Calculated properties

tetragonal AuInTe2 in I-42m, tetragonal, n-type conduction / HSE06 with spin–orbit coupling / Seebeck coefficient S at T = 300 K and doping concentration 1e+18 cm⁻³: -337 μV/K / Seebeck coefficient S at T = 300 K and doping concentration 1e+19 cm⁻³: -156 μV/K / Seebeck coefficient S at T = 300 K and doping concentration 1e+20 cm⁻³: -81 μV/K / Seebeck coefficient S at T = 300 K and doping concentration 1e+21 cm⁻³: -27 μV/K
orthorhombic Sc2CrTeO8 in Cmmm, orthorhombic / r2SCAN and HSE06 / high-frequency relative permittivity: 4.85 / ionic permittivity: 17.1 / refractive index (RI): 2.20 / birefringence: 0.458 / reflectance in the transparent region below the gap: 0.141 / electronic polarisability: 18.1 Å³ per formula unit
rhombohedral LaAg3S3 in R-3, rhombohedral / r²SCAN (remark: without LO-TO splitting) / top zone-centre optical mode: 288 cm-1
monoclinic Sn3TeSeS in P21/m, monoclinic / r2SCAN with spin–orbit coupling (remark: The undoped crystal's own electrons and holes change the coefficient by 10 μV/K or more up to 10¹⁹ per cm³ at 600 K and up to 10¹⁹ at 900 K, and the second set's often at heavier doping and lower temperature too. Those values, of which some even have their sign reversed, hang on the gap, and on giving electrons and holes the same relaxation time. r2SCAN usually makes a gap too narrow. HSE06 gives these bands a gap of 0.54 eV) / conductivity-to-relaxation-time ratio (undoped, most conductive direction, 300 K): 0.0022 ×10¹⁸ per Ω m s / conductivity-to-relaxation-time ratio (undoped, most conductive direction, 600 K): 0.19 ×10¹⁸ per Ω m s / conductivity-to-relaxation-time ratio (undoped, most conductive direction, 900 K): 1.1 ×10¹⁸ per Ω m s / second-highest principal conductivity over scattering time at 300 K without doping: 0.0017 ×10¹⁸ per Ω m s / second-highest principal conductivity over scattering time at 600 K without doping: 0.16 ×10¹⁸ per Ω m s / second-highest principal conductivity over scattering time at 900 K without doping: 0.89 ×10¹⁸ per Ω m s
hexagonal ZnIn2S4 in P-3m1, trigonal / r2SCAN+rVV10 / phonon free energy F_ph(50 K): 35 meV/atom / phonon free energy F_ph(100 K): 30 meV/atom / phonon free energy F_ph(200 K): 11 meV/atom / phonon free energy F_ph(298 K): -19 meV/atom / phonon free energy F_ph(600 K): -151 meV/atom / phonon free energy F_ph(1000 K): -386 meV/atom
rhombohedral ErHCl in R-3m, rhombohedral, n-type conduction / HSE / Seebeck coefficient S at T = 300 K and doping concentration 1e+18 cm⁻³: -22 μV/K / Seebeck coefficient S at T = 300 K and doping concentration 1e+19 cm⁻³: -22 μV/K / Seebeck coefficient S at T = 300 K and doping concentration 1e+20 cm⁻³: -23 μV/K / Seebeck coefficient S at T = 300 K and doping concentration 1e+21 cm⁻³: -22 μV/K
triclinic ZnGa2TeSe3 in P1, triclinic / r2SCAN+rVV10 and r2SCAN / Raman shift Δν̃ of the most intense peak: 136 cm-1 / strongest Raman peak area as % of total spectral area: 42 / Raman scattering efficiency S of the strongest mode: 3600 ×10⁻⁹ per cm per sr / Raman scattering efficiency integrated over the whole spectrum: 8500 ×10⁻⁹ per cm per sr / mean ε_∞: 7.42
rhombohedral HfZrRh2Sb2 in R3m, rhombohedral, 300 K / r²SCAN / 3rd-order/2nd-order force ratio in percent for thermal displacements with classical statistics: 13 / percent 4-phonon contribution to τ⁻¹ of heat-carrying phonons: 4 / coherence contribution to lattice thermal conductivity in percent: 0.00
CuAu-ordered CuAlS2 / r²SCAN / average vibrational frequency of the copper atoms: 118 cm-1 / average vibrational frequency of the aluminum atoms: 322 cm-1 / average vibrational frequency of the sulfur atoms: 283 cm-1
monoclinic Y4C7 in P21/c, monoclinic / r²SCAN / nearest-neighbour C–C distance: 1.32 Å / minimum yttrium–carbon bond distance d_min: 2.44 Å
6H-SrMnO3 / r2SCAN+U / B: 156 GPa [observed: bulk modulus 143.7 GPa (6-layer polytype, powder, synchrotron XRD in diamond anvil cell)]
tetragonal BaPdPtSb2 in I4/mmm, tetragonal / PBEsol with spin–orbit coupling / ρ(300 K): 53.0 μΩ-cm
monoclinic K4Fe2O5 in P21/c, monoclinic / r2SCAN+U / RMS atomic displacement (K, a axis, 298 K): 0.134 Å / rms displacement u_rms of K along [010] at T = 298 K: 0.129 Å / √⟨u_c²⟩ of K at 298 K: 0.118 Å / RMS atomic displacement (Fe, a axis, 298 K): 0.090 Å / rms displacement u_rms of Fe along [010] at T = 298 K: 0.081 Å / √⟨u_c²⟩ of Fe at 298 K: 0.078 Å
monoclinic CrPS4 in C2/m, monoclinic, 600 K / r2SCAN+rVV10 / 3rd-order/2nd-order force ratio in percent for thermal displacements with classical statistics: 22 / percent 4-phonon contribution to τ⁻¹ of heat-carrying phonons: 11 / coherence contribution to lattice thermal conductivity in percent: 3
monoclinic SrTiO3 in P21/m, monoclinic / HSE / high-frequency relative permittivity: 3.18 / refractive index (RI): 1.78 / birefringence: 0.070 / reflectance in the transparent region below the gap: 0.079 / electronic polarisability: 8.21 Å³ per formula unit [observed: SrTiO3 (perovskite, Pm-3m): electronic permittivity 5.2; SrTiO3 (phase not stated): refractive index 2.38 (4.2 to 300 K), size of the birefringence 0.0024 (single crystal, fully 18O-substituted, approximate low-temperature maximum, under 1.40 kV/cm along [110], rotating analyzer)]
sulvanite-type Cu3VSe4, n-type conduction / r2SCAN with spin–orbit coupling (remark: The undoped crystal's own electrons and holes change the coefficient by 10 μV/K or more up to 10¹⁹ per cm³ at 900 K, and the second set's often at heavier doping and lower temperature too. Those values, of which some even have their sign reversed, hang on the gap, and on giving electrons and holes the same relaxation time. r2SCAN usually makes a gap too narrow. HSE06 gives these bands a gap of 1.69 eV) / Seebeck coefficient S at T = 600 K and doping concentration 1e+18 cm⁻³: -764 μV/K / Seebeck coefficient S at T = 600 K and doping concentration 1e+19 cm⁻³: -572 μV/K / Seebeck coefficient S at T = 600 K and doping concentration 1e+20 cm⁻³: -374 μV/K / Seebeck coefficient S at T = 600 K and doping concentration 1e+21 cm⁻³: -187 μV/K
rhombohedral KH3F4 in R-3c, rhombohedral, hole transport / r2SCAN with spin–orbit coupling (remark: The holes are so heavy that they may hop rather than move in bands, which the calculation assumes) / Seebeck coefficient S at T = 600 K and doping concentration 1e+18 cm⁻³: 941 μV/K / Seebeck coefficient S at T = 600 K and doping concentration 1e+19 cm⁻³: 743 μV/K / Seebeck coefficient S at T = 600 K and doping concentration 1e+20 cm⁻³: 544 μV/K / Seebeck coefficient S at T = 600 K and doping concentration 1e+21 cm⁻³: 346 μV/K
YAgW2O8 in C2/m, at 600 K / r²SCAN / κ_L: 0.96 W/m·K / isotopically pure lattice thermal conductivity: 0.96 W/m·K / lattice thermal conductivity at a crystallite size of 100 nm: 0.94 W/m·K / thermal diffusivity of the lattice: 0.32 mm²/s / volumetric heat capacity at constant volume: 2.99 MJ/(m³ K) / heat-capacity-weighted anharmonic phonon linewidth as a percentage of frequency: 7.6
tetragonal PtSnO4 in I41md, tetragonal / HSE / high-frequency relative permittivity: 5.62 / refractive index (RI): 2.37 / birefringence: 0.135 / reflectance in the transparent region below the gap: 0.165 / electronic polarisability: 9.98 Å³ per formula unit
paraelectric BaAl2O4 / HSE / high-frequency relative permittivity: 2.77 / refractive index (RI): 1.66 / birefringence: 0.011 / reflectance in the transparent region below the gap: 0.062 / electronic polarisability: 9.24 Å³ per formula unit [observed: BaAl2O4 (P63): refractive index 1.683 (at 589 nm)]
orthorhombic Tb2TiO5 / HSE / high-frequency relative permittivity: 3.88 / refractive index (RI): 1.97 / birefringence: 0.020 / reflectance in the transparent region below the gap: 0.107 / electronic polarisability: 12.7 Å³ per formula unit
MnV2O5 in Cmcm, at 600 K / r2SCAN+U / phonon frequency below which 50% of the heat is carried for a grain size of 100 nm: 93 cm-1 / phonon frequency below which 90% of the heat is carried for a grain size of 100 nm: 328 cm-1
RbPt2S3 in R-3m / r²SCAN / phonon free energy F_ph(50 K): 36 meV/atom / phonon free energy F_ph(100 K): 32 meV/atom / phonon free energy F_ph(200 K): 12 meV/atom / phonon free energy F_ph(298 K): -18 meV/atom / phonon free energy F_ph(600 K): -151 meV/atom / phonon free energy F_ph(1000 K): -386 meV/atom
TaRuP in Pnma / HSE06 with spin–orbit coupling / intrinsic Seebeck coefficient along the a axis at 300 K: -13 μV/K / intrinsic Seebeck coefficient along the a axis at 600 K: -21 μV/K / intrinsic Seebeck coefficient along the a axis at 900 K: -24 μV/K / intrinsic b-axis thermopower at 300 K: 0 μV/K / intrinsic b-axis thermopower at 600 K: 0 μV/K / intrinsic b-axis thermopower at 900 K: -2 μV/K